Computed values

r2SCAN predicts that a neutral oxygen vacancy (V_O) in LaMnO(AsO4) [P-1] (oxygen-rich environment) has a defect formation energy of 2.44 eV. r2SCAN gives Ba3Ag4Cd4 intermetallic [Immm] a bulk modulus of 37 GPa. DD-r2SCANH with spin-orbit coupling predicts that wurtzite-kesterite Ag2ZnSiS4 has a computed band gap of 3.40 eV. When Ag2ZnSiS4 (Pc) is measured, the optical gap is 3.28 eV (at an unstated temperature, by diffuse reflectance spectroscopy). RPBE predicts that the (112) surface of ThNi2Sn2 [P4/nmm] has an adsorption energy of H by RPBE of -0.709 eV, an adsorption energy of CO by RPBE of -1.79 eV and an adsorption energy of H less that of CO by RPBE of 1.08 eV. HSE06 predicts that Na2Zn2Si2O7 [Ama2] has a computed band gap of 5.31 eV. r2SCAN+rVV10 gives the (3-1-21) surface of Ir3Se8 [R-3] a surface energy of 0.99 J/m². PBEsol predicts that Ta2Cr2C3 [R-3m] has a net moment of 0.00 μB per atom. r2SCAN gives Sr2Sc2O5 [C2/m] a bulk modulus of 88 GPa. r2SCAN predicts that the (102) surface of Fe5Ni3 [P4/mmm] has a surface energy of 2.54 J/m². HSE06 predicts that CaZrV2O8 [C2/c] has a computed band gap of 4.24 eV. r2SCAN+rVV10 gives ScAlN2 (scandium aluminum nitride) [Pmc21] a volume of 12.1 Å³ per atom. r2SCAN+rVV10 predicts that CsHg2 intermetallic [Imma] has an elongation of the equilibrium shape of 1.33, a flatness of the equilibrium shape of 1.074, a share of the equilibrium shape on its main form of face of 50 %, a mean surface energy of the equilibrium shape of 0.28 J/m², a formation energy of a 5 nm particle of -0.201 eV per atom and a sphericity of the equilibrium shape of 0.91. r2SCAN gives GdNi3ZnB (gadolinium nickel zinc boride) [P6/mmm] a shear modulus of 70 GPa and a Young's modulus of 182 GPa. r2SCAN gives TiNb5C5 (titanium niobium carbide) [C2/m] a shear modulus of 171 GPa and a Young's modulus of 422 GPa. r2SCAN gives α-Fe6Ga5 a volume of 13.2 Å³ per atom. r2SCAN+D4 predicts that Ta2NbSe2S4 [Cm] has an energy of formation of -1.14 eV per atom. r2SCAN gives Cu16MgFe7Sn8Se32 [I-42m] a volume of 23.1 Å³ per atom. r2SCAN predicts that the (101) surface of MnCo5Ga2 intermetallic [I4/mmm] has a surface energy of 2.05 J/m². r2SCAN predicts that InSe3 (indium selenide) [P1] has a volume of 30.5 Å³ per atom. r2SCAN predicts that ZrCuGa intermetallic [P63/mmc] has a bulk modulus of 132 GPa. r2SCAN predicts that the (110) surface of LiCuO (lithium copper oxide) [I4/mmm] has a surface energy of 0.46 J/m². r2SCAN gives TaTeS [P2/m] an energy of formation of -0.78 eV per atom. NEVPT2 predicts that defect chalcopyrite CdIn2Te4 has an energy of Co²⁺'s ⁴T1(F) band of 0.707 eV and an energy of Co²⁺'s ⁴T1(P) band of 2.28 eV. the study of adsorption in HSE06 (starting from r2SCAN's structures) gives the (110) surface of Hf3Ru4In intermetallic [Im-3m] an adsorption energy of CO by HSE06 of -2.676 eV. r2SCAN gives NbCoB3 (niobium cobalt boride) [Cmcm] a bulk modulus of 302 GPa. r2SCAN+rVV10 predicts that the (11-20) surface of ZnInAsS [R3m] has an ionization potential of 5.27 eV. r2SCAN predicts that thortveitite-type Sc2Ge2O7 has a shear modulus of 61 GPa and a Young's modulus of 161 GPa. r2SCAN predicts that HfAs [Fm-3m] has a density of 10.70 g/cm³, a cohesive energy of 5.67 eV/atom and a states at Fermi level of 0.445 per eV per atom. r2SCAN predicts that V36C23Cl [Pmm2] (NSP calculation) has an energy of formation of -0.56 eV per atom. r2SCAN+rVV10 gives pyrite-type CdSe2 [Pa-3] a binding energy of a hydrogen-like donor of 29.5 meV, an orbital radius of a hydrogen-like donor of 15.8 Å and a static permittivity that screens a point charge of 15.5. r2SCAN+rVV10 gives CeNdS2 (cerium neodymium sulfide) [R-3m] an energy of formation of -2.35 eV per atom. r2SCAN+rVV10 gives Ge3N4 [P31c] a hole mass in the lightest direction of 0.50 mₑ, a hole mass in the heaviest direction of 45.79 mₑ, a distance from the holes' edge to the other spin's of 0.00 eV and a holes' distance to the next band at their edge of 0.54 eV.